{"formula": "Na3InTe2", "sg": "Pn-3m", "xc": "r2SCAN+rVV10", "average volume per atom [Å3/atom]": 33.4}
{"formula": "(10-10)-oriented GeN4Si2 surface", "sg": "R-3, no. 148", "xc": "DFT-r2SCAN", "VBM depth below vacuum [eV]": 5.35}
{"formula": "K3NaFe2O8", "sg": "C2/c", "xc": "DFT-HSE06", "theoretical smallest direct gap [eV]": 3.45}
{"formula": "F6GaTi", "sg": "P-1, no. 2", "xc": "DFT-HSE06", "ΔEf [eV atom⁻¹]": -3.22}
{"formula": "(13-1)-oriented NiPtW surface", "sg": "C2/c, no. 15", "case": "spin polarization neglected", "xc": "DFT-r2SCAN", "E_surf [J m-2]": 2.67}
{"formula": "ScMgNb2Al3", "sg": "P-6m2", "xc": "DFT-r2SCAN", "bulk modulus [GPa]": 111}
{"formula": "In2Mn2N8Sc3Ti4", "sg": "P-3m1, no. 164", "xc": "DFT-r2SCAN", "density ρ [g/cm³]": 5.76, "energy relative to the most stable decomposition products [meV per atom]": 27, "cohesive energy of the solid [eV atom⁻¹]": 5.79, "N(EF) [per eV per atom]": 0.34}
{"formula": "Y2NH3", "sg": "Pn-3m", "xc": "DFT-r2SCAN", "net spin moment [Bohr magnetons per atom]": 0.00}
{"formula": "Li4O6TeZn", "sg": "Fddd, no. 70", "xc": "DFT-HSE06", "net spin moment [Bohr magnetons per atom]": 0.00}
{"formula": "NaCl-type SnTe", "xc": "DFT-HSE06", "theoretical smallest direct gap [eV]": 0.17, "measured": "band gap = 0.2 eV"}
{"formula": "Lu2O6W", "sg": "P2/c, no. 13", "xc": "r2SCAN+U", "average volume per atom [Å3/atom]": 11.9, "measured": "volume = 11.96 Å³/atom (300 K, diffraction)"}
{"formula": "Al2P4SnZn", "sg": "I-4, no. 82", "xc": "SCAN", "ΔEf [eV atom⁻¹]": -0.49}